DFT results

monoclinic Ca2TeO5 [C2/c, no. 15] | HSE06 hybrid DFT | calculated E_gap: 4.24 eV
monoclinic In2Se2S [C2/m, no. 12] | HSE06 hybrid DFT | calculated E_gap: 1.99 eV
monoclinic Cu5LaBa2S6 [C2/m, no. 12] | HSE06 hybrid DFT | calculated E_gap: 1.80 eV
rhombohedral Ga3AgCs2F12 [R-3m, no. 166] | HSE06 hybrid DFT | calculated E_gap: 4.86 eV
tetragonal PaK2TeO6 [P4mm, no. 99] | r2SCAN meta-GGA | calculated E_gap: 0.00 eV
orthorhombic Y4Ge3Si [Pmm2, no. 25] | r2SCAN meta-GGA | calculated E_gap: 0.00 eV
monoclinic NbFeRbS3 [P21/m, no. 11] | HSE06 hybrid DFT | calculated E_gap: 0.64 eV
orthorhombic PaNiSrS3 [Cmcm, no. 63] | HSE06 hybrid DFT | calculated E_gap: 0.65 eV
tetragonal In2Pd9Sc [P4/mmm, no. 123] | r2SCAN meta-GGA | calculated E_gap: 0.00 eV
triclinic Ti4Li8O11 [P1, no. 1] | r2SCAN+U | calculated E_gap: 0.87 eV
monoclinic Zr2NiS4 [C2/m, no. 12] | HSE06 hybrid DFT | calculated E_gap: 0.00 eV
monoclinic CrCo3O8 [C2/m, no. 12] | HSE06 hybrid DFT | calculated E_gap: 1.94 eV
VW3Cr2B4 [Amm2] | r2SCAN meta-GGA | calculated E_gap: 0.00 eV
Ba2CaSi4B2O14 [I-42m] | HSE06 hybrid DFT | calculated E_gap: 6.68 eV
CrV2MoO6 [R3] | HSE06 hybrid DFT | calculated E_gap: 2.23 eV
tetragonal BaCuCmO2(BO3) [P4bm, no. 100] | r2SCAN+U | calculated E_gap: 1.13 eV
HoCrO4F [C2/m] | HSE06 hybrid DFT (remark: 4f levels left out) | calculated E_gap: 3.76 eV
orthorhombic PbSr2O4 [Pbam, no. 55] | HSE06 hybrid DFT | calculated E_gap: 2.63 eV [experiment: band gap = 1.75 eV (orthorhombic Pbam, powder, 300 K, UV-Vis diffuse reflectance)]
monoclinic C5H7NO [P21/c, no. 14] | HSE06 hybrid DFT | calculated E_gap: 4.37 eV
orthorhombic AcBa2TlO5 [Cmc21, no. 36] | HSE06 hybrid DFT | calculated E_gap: 2.32 eV
CoPd8 [I4/mmm] | r2SCAN meta-GGA | calculated E_gap: 0.00 eV
orthorhombic Cd2BaO3 [Pmmn, no. 59] | HSE06 hybrid DFT | calculated E_gap: 1.73 eV
triclinic CsSb2Br7 [P-1, no. 2] | HSE06 hybrid DFT | calculated E_gap: 3.43 eV
rhombohedral HfSc3K3Se8 [R-3m, no. 166] | HSE06 hybrid DFT | calculated E_gap: 1.96 eV
Ba2UF8 [I4/mmm] | HSE06 hybrid DFT | calculated E_gap: 3.53 eV
K2LiAsS4 [Fddd] | HSE06 hybrid DFT | calculated E_gap: 3.03 eV
triclinic Os2CuF12 [P-1, no. 2] | HSE06 hybrid DFT | calculated E_gap: 3.41 eV
tetragonal AuPtK5O2 [P4/mmm, no. 123] | r2SCAN+rVV10 | calculated E_gap: 0.07 eV
rhombohedral ScLiSeS [R3m, no. 160] | HSE06 hybrid DFT | calculated E_gap: 2.11 eV
hexagonal Al3DyC3 [P63/mmc, no. 194] | HSE06 hybrid DFT (remark: 4f levels left out) | calculated E_gap: 0.48 eV
rhombohedral AuRhRu2La6 [R3, no. 146] | r2SCAN meta-GGA | calculated E_gap: 0.00 eV
monoclinic Ce2LaLi3S6 [C2/m, no. 12] | r2SCAN meta-GGA | calculated E_gap: 0.64 eV